Calculated properties

Ga₄SnSe₇ (space group Pc) by LAK → calculated least direct gap 2.33 eV; vs experimental value: band gap 2.55 eV (monoclinic, single crystal)
beta-K2SO4-type Tl₂SeO₄ by HSE06, corrected for spin-orbit coupling (remark: it relaxed far from the starting structure) → calculated least direct gap 4.63 eV
Sn₂P₂Se₆ (space group P2₁/c) by r2SCAN0 → calculated least direct gap 2.95 eV; vs experimental value: band gap 1.73 eV (single crystal)
ZrSeS (space group P3m1), at the r2SCAN+rVV10 geometry by QSGW with the vertex → calculated least direct gap 2.25 eV
BaHgSe₂ (space group Pmc2₁), at the r2SCAN+rVV10 geometry by G₀W₀@PBE → calculated least direct gap 1.73 eV; vs experimental value: band gap 1.56 eV (optical diffuse reflectance spectroscopy)
rock-salt RbCl by DFT (r2SCAN) → calculated least direct gap 5.52 eV; vs experimental value: band gap 8.2 eV (NaCl type)
BaV₂O₅(SeO₃) (space group Pnma), at the r2SCAN geometry by CAM-B3LYP → calculated least direct gap 6.42 eV; vs experimental value: band gap 2.13 eV (powder, UV-vis diffuse reflectance)
AuTeI (space group P2₁/c) by hybrid DFT (HSE06) → calculated least direct gap 1.68 eV; vs experimental value: optical gap 0.9 eV (approximate value, spectral reflectance)
CsNO₃ (space group P3₁) by DFT-PBEsol → calculated least direct gap 3.44 eV
La3CuO2S3 (space group Pnma) by RPBE → calculated least direct gap 1.09 eV
KInS₂ (space group C2/c) by optB86b-vdW → calculated least direct gap 2.09 eV
1T-ZrSe₂ (space group P3̄m1), at the r2SCAN+rVV10 geometry by LC-ωPBE → calculated least direct gap 6.25 eV; vs experimental value: smallest direct gap 1.61 eV
KBO₂ (space group R3̄c) by SCAN → calculated least direct gap 4.78 eV
lawrencite (FeCl2) (space group R-3m) by hybrid DFT (HSE06) → calculated least direct gap 3.61 eV
calcite-type GaBO₃, at the r2SCAN geometry by PBE0 → calculated least direct gap 7.01 eV
δ-CsPbI₃ (space group Pnma) by HSE06+D3 → calculated least direct gap 3.24 eV